PET-OMat-S (machine-learned potential) gives Cr4Al (I4/m) a ΔEf of -0.06 eV/atom.
r2SCAN-L predicts that MgLaPd2 (R-3m) has a ΔEf of -0.75 eV/atom.
DFT (r2SCAN) predicts that Ni5PdIn9 (P31m) has a ΔEf of -0.27 eV/atom.
DFT (PBEsol) predicts that HfRuGe (Ima2) has a ΔEf of -0.80 eV/atom.
DFT (r2SCAN) predicts that Cr3W3Ge2 (R32) has a ΔEf of 0.13 eV/atom.
LAK gives SrAuO2 (P4/mmm) a ΔEf of -1.67 eV/atom.
DFT (LDA) gives In4S2Se3Te (Pm) a ΔEf of -0.47 eV/atom.
BLYP gives Ga3Al2P2Sb3 (I-4m2) (remark: doubtful: it includes the strain energy of another functional's geometry) a ΔEf of -0.33 eV/atom.
vdW-DF-cx gives K2BaCd2Se4 (C2/m) (remark: doubtful: it includes the strain energy of another functional's geometry) a ΔEf of -1.23 eV/atom.
PET-OMAD-S+D3(BJ) (machine-learned potential) predicts that Cd3Pb2Se4Te (R3m) has a ΔEf of -0.31 eV/atom.
BEEF-vdW predicts that Hf2Mn3Fe (R-3m) (remark: doubtful: it includes the strain energy of another functional's geometry) has a ΔEf of -0.26 eV/atom.
rVV10 predicts that Ti2ZrMoSe8 (P2/m) has a ΔEf of -0.92 eV/atom.
DFT (PBEsol) gives MgInSnBi (P4mm) a ΔEf of -0.07 eV/atom.
OFR2 predicts that Au2CuPbTe4 (I-42m) has a ΔEf of -0.06 eV/atom.
DFT (r2SCAN) gives B2 YSb a ΔEf of -0.95 eV/atom. Measurements on YSb (Fm-3m) find a formation enthalpy of -249.3 kJ/mol, or -1.292 eV/atom (powder, high-temperature direct synthesis calorimetry).
DFT (r2SCAN) predicts that Sc4Pd4Cu4Ga2AlIn (I-42m) has a ΔEf of -0.64 eV/atom.
r2SCAN+rVV10 predicts that Pb3Hg3S4Te2 (P3m1) has a ΔEf of -0.27 eV/atom.
DFT (LDA) gives AlScPt2Ga2 (P-3m1) (remark: doubtful: it includes the strain energy of another functional's geometry) a ΔEf of -0.84 eV/atom.
rVV10 gives HfNbZrS6 (R3) a ΔEf of -1.47 eV/atom.
TPSS predicts that MgLa2HfO6 (R-3) has a ΔEf of -3.42 eV/atom.
DFT (r2SCAN) predicts that YPdP (P-6m2) has a ΔEf of -1.39 eV/atom.
hybrid DFT (HSE06) predicts that Cu3SbS4 (Amm2) (Ima2 order) (remark: doubtful: it includes the strain energy of another functional's geometry) has a ΔEf of -0.18 eV/atom. Measurements on Cu3SbS4 (I-42m) find a formation enthalpy of -248 kJ/mol (powder, 298 K, EMF).
vdW-DF-C09 gives GaAlSe2 (I4/mcm) (remark: doubtful: it includes the strain energy of another functional's geometry) a ΔEf of -0.67 eV/atom.
DFT (r2SCAN) gives NiCu4 (I4/mmm) a ΔEf of 0.02 eV/atom.
PET-OMat-S (machine-learned potential) predicts that Mn4GeC2As (P-6m2) has a ΔEf of -0.11 eV/atom.
DFT (r2SCAN) gives Mg4Pt3Hg (P4/mmm) a ΔEf of -0.73 eV/atom.
hybrid DFT (HSE06) gives MgSc2O4 (Cmce) a ΔEf of -3.28 eV/atom.
DFT (r2SCAN) gives FeNiSi (P63/mmc) (remark: doubtful) a ΔEf of -0.32 eV/atom.
PET-MAD-S 1.6 (machine-learned potential) predicts that Cs3InF6 (Fm-3m) has a ΔEf of -2.98 eV/atom.
GAM gives C3Se8 (P-1) (remark: doubtful: it includes the strain energy of another functional's geometry) a ΔEf of 0.35 eV/atom.
LAK gives Pd3TeSe5 (R3) (remark: doubtful: it includes the strain energy of another functional's geometry) a ΔEf of -0.16 eV/atom.
PET-OMAD-S (machine-learned potential) gives CdPb4S4Se (R3m) a ΔEf of -0.54 eV/atom.